Simulation summary

Formula, Symmetry, Case, Theory, Theoretical band gap [eV], expt.
Pt₄Pd₆LiAu, I4/mmm, -, PBEsol, 0.00, -
CdAlAsTe, R3m, -, HSE06, 1.08, -
rock-salt titanium monocarbide, -, uniaxial strain ε = +1.5% along [001], HSE06, 0.00, -
Ca₂ScNbO₆, Fm3̄m, -, r²SCAN, 3.28, -
Ag3AuSe2, R32, -, HSE06, 0.65, "Ag3AuSe2 (I4132): band gap = 0.9 eV (powder, diffuse reflectance)"
SrZrP₂O₈, C2/m, -, PBEsol, 4.12, -
Ba₄BiAsO₈, Cmmm, uniaxial strain ε = +1.5% along [100], vdW-DF-cx, 1.61, -
AuPS₂, Cm, -, rev-vdW-DF2, 0.36, -
In₂SeBr₄, I4/mmm, -, DD-r2SCANH, 2.56, -
CsBiTe₂, R3̄m, -, HSE06, 1.54, -
ordered Zn₂Al₀.₅Ga₁.₅O₅, Fmm2, -, HSE06, 2.42, -
ordered InSb₀.₅P₀.₅, Cm, -, MVS, 0.91, -